Computed values

With MACE-MPA-0 (machine-learned potential), we obtain for SrIr2SiGe (space group I4mm) an elastic constant C44 of 58.05 GPa, a Poisson's ratio (Hill average) of 0.216, a longitudinal speed of sound in a polycrystal of 4.059 km/s, a transverse speed of sound in a polycrystal of 2.443 km/s and an elastic Debye temperature of 301.4 K.

With PET-OMat-S (machine-learned potential), we obtain for CdZnTe2 (space group R3m) (biaxial ε_∥ = -2%, (0001) plane) a lowest optical phonon at the zone centre (negative if imaginary) of 33.97 cm⁻¹.

Calculations on NbRh2Al5 (space group Cm) with r2SCAN meta-GGA yield a calculated band gap of 0.00 eV.

With PET-OMat-S (machine-learned potential), we obtain for V2Mn4GeSi (space group P4/mmm) a lowest optical phonon at the zone centre (negative if imaginary) of 168.8 cm⁻¹.

Calculations on SrCaFeGeO6 (space group I-4m2) with WC yield a net magnetic moment of 0.39 μB per atom.

With PET-OMat-S (machine-learned potential), we obtain for EuNi (space group Cmcm) a lowest optical phonon at the zone centre (negative if imaginary) of 83.80 cm⁻¹.

Calculations on Ti7CoCu8 (space group Pmm2) (under uniaxial strain of +1.5% in the [001] direction) with DFT (PBEsol) yield a calculated band gap of 0.00 eV.

With PET-OMAD-S (machine-learned potential), we obtain for MnAl12 (space group Im-3) (pressure: 10 GPa) a volume of 14.4 Å³ per atom.

As measured, unstrained Ca2SnO4 (Pbam) has a band gap of 5.05 eV. With PBEsol+D3(BJ), we obtain for Ca2SnO4 (space group Pbam) (biaxial ε_∥ = +2%, (100) plane) a calculated band gap of 2.65 eV.

As measured, CdS (F-43m) has a volume of 24.81 Å³/atom (diffraction). With DFT-LDA, we obtain for zinc-blende CdS a volume of 24.1 Å³ per atom.

Calculations on TiTaCo3Ir (space group R3m) with r2SCAN+rVV10 yield a density of states within about 0.2 eV of the Fermi level of 0.905 states/eV per atom, a spin polarisation near the Fermi level of -24.13 % and a largest spin moment on one atom of 1.590 μB.

Calculations on SiHBr3 (space group P6_3) with HSE06+D3 yield a lattice constant a of 7.214 Å, a lattice constant c of 7.329 Å, a density of 2.702 g/cm³, a mean distance to the nearest neighbour of 1.904 Å, a shortest distance from Si to its first shell of neighbours of 1.466 Å and a longest distance from Si to its first shell of neighbours of 1.466 Å.

With DFT (PBEsol), we obtain for Sr2SiGeH12 (space group R-3m) (biaxial ε_∥ = +2.4%, (0001) plane) (remark: doubtful) a hole mass (harmonic mean over directions) of 0.566 m_e.

Calculations on Cr2NiAu (space group P4/mmm) with r2SCAN meta-GGA yield a volume of 14.1 Å³ per atom.

Calculations on Sc2In3B2N7 (space group I4mm) with r2SCAN meta-GGA yield a density of states within about 0.4 eV of the Fermi level of 0.276 states/eV per atom.

Calculations on Rb2TlAs (space group Amm2) with DFT (PBEsol) yield an elastic Debye temperature of 118.3 K.

With MACE-MPA-0 (machine-learned potential), we obtain for RuPt2AgAl4 (space group R-3m) a bulk modulus of 169 GPa.

With r2SCAN meta-GGA, we obtain for Cu6SiGe (space group Pmm2) (-3% uniaxial deformation along [100], cell otherwise fixed) a density of states within about 0.2 eV of the Fermi level of 0.258 states/eV per atom, an energy relative to the unstrained cell of 9.531 meV/atom and a uniaxial stress, positive in tension of -8.452 GPa.

Calculations on RbYCl2Br2 (space group R3m) with DFT (PBEsol) yield a volume of 31.1 Å³ per atom.

With r2SCAN meta-GGA, we obtain for Ti2HfTaC2N2 (space group C2/m) a density of states within about 0.4 eV of the Fermi level of 0.332 states/eV per atom.

With DFT (PBEsol), we obtain for Ca2LaInSi (space group I4mm) (biaxial ε_∥ = -1.5%, (001) plane) a density of states within about 0.2 eV of the Fermi level of 0.991 states/eV per atom, an energy relative to the unstrained cell of 3.266 meV/atom and a mean in-plane stress, positive in tension of -1.236 GPa.

Calculations on Cs4AuH3 (space group Fmmm) (Fmm2 ordering) with DFT (PBEsol) yield an energy relative to the Pmmm order of 0.003 meV/atom.

With HSE06 hybrid DFT, we obtain for Lu9ZnGa2 (space group Cmmm) a volume of 26.2 Å³ per atom.

Calculations on CaIn3 (space group Pm-3m) with WC yield a lowest optical phonon at the zone centre (negative if imaginary) of 74.29 cm⁻¹.